Calculations on Cd3BeSe4 (P-43m) with r2SCAN+rVV10 yield a shear modulus of 20 GPa and a Young's modulus of 55 GPa.

With r2SCAN+rVV10, we obtain for Sc5As2Te (Pnma) a shear modulus of 42 GPa and a Young's modulus of 108 GPa.

With DFT-r2SCAN, we obtain for ErCoSn (Pnma) a shear modulus of 52 GPa and a Young's modulus of 127 GPa.

With DFT-r2SCAN, we obtain for FeZn6 (C2/m) a shear modulus of 30 GPa and a Young's modulus of 82 GPa.

With r2SCAN+rVV10, we obtain for SnGeTe2 (Pm) a shear modulus of 23 GPa and a Young's modulus of 57 GPa.

Calculations on Ti5Te8 (C2/m) with DFT-r2SCAN yield a shear modulus of 33 GPa and a Young's modulus of 80 GPa.

Calculations on Mn5Fe2 (C2/m) with DFT-r2SCAN yield a shear modulus of 57 GPa and a Young's modulus of 141 GPa.

With DFT-PBEsol, we obtain for Sc8Si7O24(PO4) (Cm) a shear modulus of 69 GPa and a Young's modulus of 181 GPa.

With r2SCAN+D4, we obtain for Bi3SbS6 (P21/m) a shear modulus of 17 GPa and a Young's modulus of 44 GPa.

Calculations on ZrOsGe (P-62m) with DFT-r2SCAN yield a shear modulus of 105 GPa and a Young's modulus of 270 GPa.

Calculations on Y2Au2Sn (P42/mnm) with r2SCAN+rVV10 yield a shear modulus of 39 GPa and a Young's modulus of 102 GPa.

With DFT-r2SCAN, we obtain for Fe3Co4Ga (P4/mmm) a shear modulus of 115 GPa and a Young's modulus of 291 GPa.

With DFT-r2SCAN, we obtain for CaZrMn4Si4 (P4/mmm) a shear modulus of 83 GPa and a Young's modulus of 205 GPa.

Calculations on NiFeV4O12 (P2/m) with DFT-r2SCAN yield a shear modulus of 39 GPa and a Young's modulus of 95 GPa.

Calculations on Ca2Pd4As3 (I-4m2) with DFT-PBEsol yield a shear modulus of 21 GPa and a Young's modulus of 59 GPa.

Calculations on La3MgBi5 (P63/mcm) with DFT-PBEsol yield a shear modulus of 18 GPa and a Young's modulus of 50 GPa.

With DFT-r2SCAN, we obtain for monoclinic Cu6Sn5 a shear modulus of 42 GPa and a Young's modulus of 110 GPa. When Cu6Sn5 (C2/c) is measured, the shear modulus is 35.9 GPa (ultrasonic pulse-echo) and the Young's modulus is 112.3 GPa (nanoindentation).

Calculations on Li2ZnSnSe4 (Pc) with r2SCAN+rVV10 yield a shear modulus of 16 GPa and a Young's modulus of 42 GPa.

With DFT-r2SCAN, we obtain for Sr4V3O10 (I4/mmm) a shear modulus of 97 GPa and a Young's modulus of 244 GPa.

With DFT-r2SCAN, we obtain for BaLa2Te4 (Pnma) a shear modulus of 18 GPa and a Young's modulus of 45 GPa.

With DFT-r2SCAN, we obtain for Ni5Pt (Cmmm) a shear modulus of 96 GPa and a Young's modulus of 252 GPa.

With DFT-r2SCAN, we obtain for Cd31MoO16Te16 (C2) a shear modulus of 15 GPa and a Young's modulus of 40 GPa.

With DFT-r2SCAN, we obtain for LiMn3O6 (Cm) a shear modulus of 79 GPa and a Young's modulus of 199 GPa.

Calculations on delta-tripotassium hexafluoroaluminate with r2SCAN+rVV10 yield a shear modulus of 16 GPa and a Young's modulus of 44 GPa.

With r2SCAN+rVV10, we obtain for AuB26N27 (Cm) a shear modulus of 87 GPa and a Young's modulus of 213 GPa.

Calculations on SrRhTeO6 (P312) with DFT-r2SCAN yield a shear modulus of 47 GPa and a Young's modulus of 122 GPa.

With DFT-r2SCAN, we obtain for LaV3O9 (P21/m) a shear modulus of 21 GPa and a Young's modulus of 59 GPa.

With DFT-r2SCAN, we obtain for TaV15Si8O56 (R3) a shear modulus of 50 GPa and a Young's modulus of 120 GPa.

With DFT-r2SCAN, we obtain for rubidium bichromate (C2/c) a shear modulus of 9 GPa and a Young's modulus of 24 GPa.

With r2SCAN+rVV10, we obtain for barium selenate (Pnma) a shear modulus of 20 GPa and a Young's modulus of 53 GPa.

Calculations on Mo3N2 (Immm) with r2SCAN+rVV10 yield a shear modulus of 169 GPa and a Young's modulus of 436 GPa.

With DFT-r2SCAN, we obtain for BaBi2O4 (C2/m) a shear modulus of 12 GPa and a Young's modulus of 30 GPa.